Calculated properties

compound	symmetry	system	method	remark	result	observed
W2SSe3	Pmn21	-1.5% biaxial strain in the (001) plane	PBE+D3(BJ)	-	volume 18.8 Å³/atom	-
Hf4TiC5	#166	-	revPBE	-	density of states within about 0.2 eV of the Fermi level 0.146 states/eV per atom	-
Ti2Nb3VN6	#8	-	WC	-	density of states within about 0.4 eV of the Fermi level 0.464 states/eV per atom; spin polarisation near the Fermi level 1.37 %; largest spin moment on one atom 0.467 μB	-
ZnGeSn2N4	I-4	-1.6% biaxial strain in the (001) plane	CHGNet 0.3.0 (machine-learned potential)	-	volume 14.2 Å³/atom	-
TaNbMo2P4	#156	+5.4% shear deformation between [1-100] and [0001]	PBE	-	calculated band gap 0.00 eV	-
MgZnO2	#166	-1.5% equibiaxial strain in (0001)	rigid-ion Morse (force field)	without LO-TO splitting	top optical phonon 722 cm-1	-
CuIr	#164	-	PBEsol	-	density of states within about 0.2 eV of the Fermi level 0.794 states/eV per atom	-
LuCoGa5	#123	-	PBE	-	lattice constant a 4.197 Å; lattice constant c 6.752 Å; density 8.134 g/cm³; mean distance to the nearest neighbour 2.606 Å; shortest distance from Co to its first shell of neighbours 2.466 Å; longest distance from Co to its first shell of neighbours 2.466 Å	a = 4.146, c = 6.708 Å (HoCoGa5 type)
Hf2ZrS6	#164	+1.5% shear deformation between [11-20] and [1-100]	PBE+D3(BJ)	-	calculated band gap 0.71 eV	-
FePt2Pd	#123	lattice parameters set to FePt2Ni values	PBEsol	-	lowest optical phonon at the zone centre (negative if imaginary) 136.7 cm⁻¹	-
Sn5C3Ge2	#119	under 3 GPa	PBE	-	volume 20.4 Å³/atom	-
Sr4Bi2O	#139	-	SevenNet-0 (machine-learned potential)	-	volume 32.2 Å³/atom	-
Ga2NP	#156	-	PBEsol	-	volume 15.5 Å³/atom	-
Rh2Bi	#225	-	MACE-MPA-0 (machine-learned potential)	-	energy of formation 0.11 eV/atom	-
Ca2ScNbO6	#25	-	PBEsol	-	lattice constant a 3.941 Å; lattice constant b 7.908 Å; lattice constant c 4.199 Å; density 3.985 g/cm³; mean distance to the nearest neighbour 2.004 Å	-
MgCuPBr	#123	-	PBE	-	lattice constant a 3.816 Å; lattice constant c 5.189 Å; density 4.367 g/cm³; mean distance to the nearest neighbour 2.594 Å	-
monoclinic HfO2	-	-1.5% equibiaxial strain in (001)	PET-MAD-S 1.6+D3(BJ) (machine-learned potential)	-	energy relative to the unstrained cell 6.993 meV/atom; mean in-plane stress, positive in tension -6.405 GPa	-
Li2CdPb	#225	-	MACE-MPA-0 (machine-learned potential)	-	volume 20.5 Å³/atom	volume = 18.71 Å³/atom (diffraction)
Ga5AlP6	#156	-	PBEsol	-	hole mass (harmonic mean over directions) 0.277 m_e	-
GeSi11	Cm	-	GFN1-xTB (tight binding)	-	volume 22.2 Å³/atom	-
Y2CdP2Br2	R3m	+1.5% biaxial strain in the (0001) plane, other dimensions held	r2SCAN	-	energy relative to the unstrained cell 4.046 meV/atom; mean in-plane stress, positive in tension 1.542 GPa	-
LiAgF2	#8	-0.8% [100] uniaxial strain	AM05	-	calculated band gap 0.93 eV	-
ScInN2	#123	uniaxial strain ∥ [100]: -1.5%, transverse dimensions constant	PET-MAD-S 1.6 (machine-learned potential)	-	lowest optical phonon at the zone centre (negative if imaginary) 170.8 cm⁻¹	-
BaEuTi2O6	#121	-	LDA	-	largest spin moment on one atom 6.494 μB	-
Ruddlesden-Popper Sr2TiO4	-	under 6 GPa	WC	doubtful	mean electron mass 0.56 m_e	-
Ba2TiTaO6	P4/mmm	-	PET-OMat-S (machine-learned potential)	-	volume 13.7 Å³/atom	-
TiSiO4	#5	-	PW91	-	mean electron mass 2.25 m_e	-
NbW3S7Se	#6	-	GFN1-xTB (tight binding)	without LO-TO splitting	top optical phonon 430 cm-1	-
HgZnSeTe	#160	-	LDA	-	lowest optical phonon at the zone centre (negative if imaginary) 27.26 cm⁻¹	-
epsilon-InSe	P-6m2	-2% biaxial strain in the (0001) plane	CHGNet 0.3.0+D3(BJ) (machine-learned potential)	-	volume 28.6 Å³/atom	-
YScN2	P4/mmm	-	PBE	-	elastic constant C44 139.1 GPa; Poisson's ratio (Hill average) 0.197; longitudinal speed of sound in a polycrystal 8.333 km/s; transverse speed of sound in a polycrystal 5.121 km/s; elastic Debye temperature 711.6 K	-
Ga6Se7	#11	under 4 GPa	PBEsol	-	longest distance from Se to its first shell of neighbours 2.700 Å; change in volume -6.698 %	-